Computed values

1. Li2PdTeO6 in R3, rhombohedral, neutral tellurium self-interstitial (Te_i), 40 atoms/cell: AK13 calculated largest Eg near the Fermi energy 0.689 eV, calculated energy gap between occupied and unoccupied states 0.689 eV
2. α-cristobalite GeO2 in P41212, (001) surface, 5.4 Å film: GGA-PBEsol ionization potential 8.1 eV
3. LaCoGe in P4/nmm, tetragonal, neutral germanium self-interstitial (Ge_i), 24 atoms/cell: GGA-PBEsol average DOS within approximately ±0.4 eV of the Fermi level 0.811 states/eV per atom, degree of spin polarisation around EF 0.35 %, net spin magnetization integrated over the cell 2.678 μB, maximum site-projected spin moment 0.649 μB
4. Mg4Au3Cu in R-3m, rhombohedral: GGA-PBEsol average DOS within approximately ±0.2 eV of the Fermi level 0.284 states/eV per atom, Hill shear modulus 31.73 GPa, aggregate Young's modulus Y (VRH) 85.02 GPa, C11 153.8 GPa, C12 63.63 GPa, C13 48.91 GPa
5. CsRbSn4Br10 in I422, tetragonal: GGA-PBEsol enthalpy of formation -1.2 eV per atom
6. B5N2PAs2 in Cm, monoclinic: evGW0@r2SCAN calculated largest Eg near the Fermi energy 1.448 eV, calculated energy gap between occupied and unoccupied states 1.448 eV
7. K6CuSi2O8 in P-1, triclinic, substitutional phosphorus impurity at the oxygen site (P_O) (site 4 of 4), substituted fraction x = 1/16: r2SCAN+D4 (remark: doubtful: it includes the strain energy of another functional's geometry) substitutional energy 5.6 eV
8. HfGaAl2 in I4/mmm, tetragonal, neutral hafnium vacancy (V_Hf), 36 atoms/cell: GGA-PBEsol average DOS within approximately ±0.4 eV of the Fermi level 0.353 states/eV per atom
9. ordered Sn0.25Ge0.75 in R3m, rhombohedral, neutral tin vacancy (V_Sn) (site 2 of 2), 32-atom simulation cell, Ge-rich chemical potentials: LDA (remark: doubtful: it includes the strain energy of another functional's geometry) formation enthalpy 3.0 eV
10. ordered W0.6Mo0.4S2, ultrathin sheet: GGA-PBEsol electron affinity 4.0 eV
11. Sn2PtS5Se, neutral tin vacancy (V_Sn) (next to 6 S) in a sheet, 27 atoms/cell: HSE06 (remark: doubtful) electron affinity 4.3 eV
12. Cd5ZnS5Se in Cm, monoclinic: GGA-PBEsol compression modulus 61 GPa
13. SbP5(0 0 1) surface in P21/m, monoclinic, 10.8 Å thick layer: HSE06 calculated minimum direct band gap 1.219 eV
14. Sn3O4 in P21/c, Hf substituting for Sn (6-fold site), 1 in 12: rVV10 calculated largest Eg near the Fermi energy 2.061 eV, calculated energy gap between occupied and unoccupied states 2.061 eV [experiment: Sn3O4 (P21/c): band gap = 2.46 eV (powder, nanostructure, UV-vis diffuse reflectance)]
15. Sr2Pd2Ga(0 1 0) surface in C2/c, monoclinic, 11.9 Å thick layer: WC workfunction 2.1 eV
16. Pb2CdSnTe4 in P4mm, tetragonal, substitutional bismuth impurity at the tellurium site (Bi_Te) (next to 1 Cd, 1 Pb and 4 Sn), substituted fraction x = 1/16: LDA substitutional energy 0.9 eV
17. Ba2Sr4Bi3O2 in I4/mmm, tetragonal: r²SCAN average DOS within approximately ±0.4 eV of the Fermi level 0.599 states/eV per atom
18. HfRh2Ga in P4/mmm, tetragonal, neutral nitrogen interstitial (N_i), 32 atoms/cell: GGA-PBEsol average DOS within approximately ±0.4 eV of the Fermi level 0.403 states/eV per atom
19. MgPd2(1 0 0) surface in Pnma, orthorhombic, 10.9 Å thick layer: LDA (VWN) (remark: doubtful: it includes the strain energy of another functional's geometry) surface energy 1.8 J/m²
20. TiVO3 in R-3, rhombohedral, substitutional zirconium impurity at the titanium site (Zr_Ti), substituted fraction x = 1/8: LC-ωPBE calculated largest Eg near the Fermi energy 7.502 eV, calculated energy gap between occupied and unoccupied states 7.502 eV, net spin magnetization integrated over the cell 0.000 μB, maximum site-projected spin moment 2.363 μB
21. TaNbRu4Rh2 in P4/mmm, tetragonal: HSE06 average DOS within approximately ±0.4 eV of the Fermi level 0.727 states/eV per atom
22. ordered Pt2Ge0.2Si0.8 in C2/m, monoclinic: MS1 average DOS within approximately ±0.4 eV of the Fermi level 0.259 states/eV per atom
23. Co2Al2Si in P-3m1, trigonal, substitutional lead impurity at the aluminum site (Pb_Al), substituted fraction x = 1/12: mBEEF (remark: doubtful: it includes the strain energy of another functional's geometry) substitutional energy 2.0 eV
24. TiV2MoO10 in P4, tetragonal, neutral vanadium vacancy (Vac_V), 28 atoms/cell: r²SCAN (remark: doubtful: the result may have an error that comes from the set-up or the analysis) average outward movement of the atoms coordinating the defect site -0.193 angstrom
25. HfRu6Zn in P-6m2, hexagonal: r2SCAN+rVV10 average volume per atom 14 Å³ per atom
26. Si-III, substitutional ruthenium (Ru_Si), substituted fraction x = 1/64: r²SCAN unit-cell edge length a 6.632 angstrom, doped-site bond distance d_avg, averaged over the 4 nearest neighbours 2.340 angstrom, volumetric strain based on volume per atom -0.665 %
27. Hf4Ti4Ni3Pd in Pm, monoclinic: r2SCAN+rVV10 average volume per atom 17 Å³ per atom
28. TiS3 in Cmcm, orthorhombic: r2SCAN+D3(BJ) enthalpy of formation -1.2 eV per atom
29. TaNb7AsP7 in P2, neutral Nb vacancy (site 1 of 5), 32-atom cell, from the pure elements: GGA-PBEsol formation enthalpy 4.9 eV
30. MgPbS2(1 0 0) surface in C2/m, monoclinic, 22.5 Å thick layer: mBEEF ionization potential 4.7 eV
31. ScPdNiGa in F-43m, cubic, substitutional tantalum impurity at the scandium site (Ta_Sc), substituted fraction x = 1/8: PET-OMAD-S (machine-learned potential) substitutional energy 1.3 eV
32. Cs4ZnAs2 in R-3m, (11-20) surface, 9.2 Å film: optB88-vdW electron affinity 1.6 eV